compound  symmetry  system  theory  remark  result  measured
tetragonal FrInO2  I-42d  -1% uniaxial strain along [100]  r²SCAN  -  c 8.644 Å; calculated density 7.023 g cm⁻³; average nearest-neighbour interatomic distance 2.320 Å; distance from oxygen to the closest atom in its first coordination shell 2.058 Å; maximum first-shell O–neighbour separation r_max 2.061 Å; mean transverse strain ε_trans 0.427 %  -
hexagonal KIF2  P6_3/mmc  +1.5% biaxial strain in the (10-10) plane  HSE  -  c 12.80 Å; calculated density 3.118 g cm⁻³; average nearest-neighbour interatomic distance 2.269 Å; distance from potassium to the closest atom in its first coordination shell 2.758 Å; maximum first-shell K–neighbour separation r_max 2.792 Å; strain along the (10-10) plane normal -1.353 %  -
tetragonal ordered Mg0.5Hg0.5S  P-4m2  -1% uniaxial strain along [100]  r²SCAN  -  c 5.755 Å; calculated density 4.960 g cm⁻³; average nearest-neighbour interatomic distance 2.476 Å; distance from sulfur to the closest atom in its first coordination shell 2.445 Å; maximum first-shell S–neighbour separation r_max 2.566 Å; mean transverse strain ε_trans 0.377 %  -
Rb2KTeH  P4/mmm  +2% uniaxial strain along [100]  r²SCAN  -  c 5.428 Å; calculated density 3.283 g cm⁻³; average nearest-neighbour interatomic distance 2.986 Å; distance from hydrogen to the closest atom in its first coordination shell 2.714 Å; maximum first-shell H–neighbour separation r_max 2.838 Å; mean transverse strain ε_trans -0.248 %  -
Be2CdZn2S5  R3m  +1% biaxial strain in the (11-20) plane  HSE  -  c 46.96 Å; calculated density 3.712 g cm⁻³; average nearest-neighbour interatomic distance 2.226 Å; distance from beryllium to the closest atom in its first coordination shell 2.082 Å; maximum first-shell Be–neighbour separation r_max 2.272 Å; strain along the (11-20) plane normal -0.749 %  -
tetragonal Fe3N2  I4/mmm  -  r²SCAN  not the ground state; doubtful: the cells may be in different spin or electronic states, so their differences needn't come from the stated change  c 11.62 Å; calculated density 6.604 g cm⁻³; average nearest-neighbour interatomic distance 1.933 Å; distance from iron to the closest atom in its first coordination shell 1.850 Å; maximum first-shell Fe–neighbour separation r_max 2.076 Å  -
tetragonal PbTiO3  P4mm  -0.75% uniaxial strain along [110]  r²SCAN  doubtful: two programs disagree under PBEsol  c 4.436 Å  unstrained PbTiO3 (P4mm): a = 3.904, c = 4.157 Å (295 K, experimental ambient value quoted from Joseph et al.)
infinite-layer SrCuO2  P4/mmm  +0.75% uniaxial strain along [100]  r²SCAN  -  c 3.446 Å; calculated density 5.762 g cm⁻³; average nearest-neighbour interatomic distance 2.115 Å; distance from copper to the closest atom in its first coordination shell 1.946 Å; maximum first-shell Cu–neighbour separation r_max 1.967 Å; mean transverse strain ε_trans -0.214 %  unstrained SrCuO2 (Cmcm): density = 5.32 g/cm³ (single crystal, X-ray density); unstrained SrCuO2 (P4/mmm): a = 3.926, c = 3.432 Å (powder)
HfMoS3Te  P3m1  -  r²SCAN+D3(BJ)  doubtful: two programs disagree under rVV10  c 13.00 Å  -
rhombohedral YbOCl  R-3m  -  r²SCAN+D3(BJ)  -  c 27.38 Å; calculated density 6.805 g cm⁻³; distance from chlorine to the closest atom in its first coordination shell 2.743 Å; maximum first-shell Cl–neighbour separation r_max 2.743 Å  a = 3.723, c = 27.78 Å (powder X-ray diffraction)
cinnabar CdTe  -  +2.4% biaxial strain in the (10-10) plane  GGA-PBEsol  -  c 10.51 Å; calculated density 6.435 g cm⁻³; average nearest-neighbour interatomic distance 2.850 Å; distance from cadmium to the closest atom in its first coordination shell 2.849 Å; maximum first-shell Cd–neighbour separation r_max 2.878 Å; strain along the (10-10) plane normal -2.546 %  unstrained CdTe (F-43m): density = 5.86 g/cm³ (300 K)
tetragonal ordered Ga0.25Al0.75N  P-4m2  +1% biaxial strain in the (100) plane  r²SCAN  -  c 8.875 Å; calculated density 3.965 g cm⁻³; average nearest-neighbour interatomic distance 1.905 Å; distance from gallium to the closest atom in its first coordination shell 1.952 Å; maximum first-shell Ga–neighbour separation r_max 1.959 Å; strain along the (100) plane normal -0.468 %  -
Cu4Ni2Sn3Sb3  R32  +3% biaxial strain in the (11-20) plane  r²SCAN  -  c 15.56 Å; calculated density 8.071 g cm⁻³; average nearest-neighbour interatomic distance 2.597 Å; distance from tin to the closest atom in its first coordination shell 2.659 Å; maximum first-shell Sn–neighbour separation r_max 2.747 Å; strain along the (11-20) plane normal -2.909 %  -
Mg2SeTe  I-42d  +0.75% biaxial strain in the (100) plane  r²SCAN  -  c 12.45 Å; calculated density 3.549 g cm⁻³; average nearest-neighbour interatomic distance 2.641 Å; distance from selenium to the closest atom in its first coordination shell 2.592 Å; maximum first-shell Se–neighbour separation r_max 2.594 Å; strain along the (100) plane normal -1.025 %  -
GaBP2  R3m  +1% biaxial strain in the (10-10) plane  r²SCAN  -  c 17.79 Å; calculated density 3.683 g cm⁻³; average nearest-neighbour interatomic distance 2.082 Å; distance from gallium to the closest atom in its first coordination shell 2.258 Å; maximum first-shell Ga–neighbour separation r_max 2.360 Å; strain along the (10-10) plane normal -0.460 %  -
tetragonal BeCdO2  I-42d  -2% uniaxial strain along [100]  r²SCAN  -  c 7.811 Å; calculated density 6.108 g cm⁻³; average nearest-neighbour interatomic distance 1.798 Å; distance from cadmium to the closest atom in its first coordination shell 2.214 Å; maximum first-shell Cd–neighbour separation r_max 2.224 Å; mean transverse strain ε_trans 0.929 %  -
rhombohedral GaTe  R-3m  +1.5% uniaxial strain along [11-20]  r²SCAN+D3(BJ)  -  c 25.21 Å; calculated density 5.339 g cm⁻³; average nearest-neighbour interatomic distance 2.540 Å; distance from tellurium to the closest atom in its first coordination shell 2.664 Å; maximum first-shell Te–neighbour separation r_max 2.678 Å; mean transverse strain ε_trans -0.364 %  unstrained GaTe (monoclinic, C2/m): density = 5.44 g/cm³
tetragonal Cu2SiO4  I-42d  -0.8% biaxial strain in the (001) plane  r²SCAN  doubtful: two programs disagree under PBEsol  c 6.445 Å; strain along the (001) plane normal 1.386 %  -
tetragonal FeRh3Al2  P4/mmm  +3% uniaxial strain along [100]  r²SCAN  -  c 8.871 Å; calculated density 8.657 g cm⁻³; average nearest-neighbour interatomic distance 2.587 Å; distance from iron to the closest atom in its first coordination shell 2.597 Å; maximum first-shell Fe–neighbour separation r_max 2.597 Å; mean transverse strain ε_trans -1.050 %  -
tetragonal RbNaIn2Si2  P4mm  -  r²SCAN  doubtful  c 8.460 Å  -
trigonal Cr6S  P-31m  -  r²SCAN  doubtful  c 4.577 Å  -
LaTaNbPt2  I-4m2  -  r²SCAN  doubtful  c 11.65 Å  -
ZnS  P63mc  +1% uniaxial strain along [1-100]  HSE  -  c 50.03 Å; calculated density 4.035 g cm⁻³; average nearest-neighbour interatomic distance 2.350 Å; distance from zinc to the closest atom in its first coordination shell 2.350 Å; maximum first-shell Zn–neighbour separation r_max 2.359 Å; mean transverse strain ε_trans -0.280 %  unstrained ZnS (16-layer polytype, P63mc): a = 3.82, c = 50.08 Å (diffraction); unstrained ZnS (β, hexagonal 6mm, P63mc): density = 4.1 g/cm³ (single crystal)
NaZnSeH  R-3m  +0.75% biaxial strain in the (11-20) plane  r²SCAN  -  c 32.55 Å; calculated density 3.788 g cm⁻³; average nearest-neighbour interatomic distance 2.108 Å; distance from selenium to the closest atom in its first coordination shell 2.484 Å; maximum first-shell Se–neighbour separation r_max 2.491 Å; strain along the (11-20) plane normal -0.420 %  -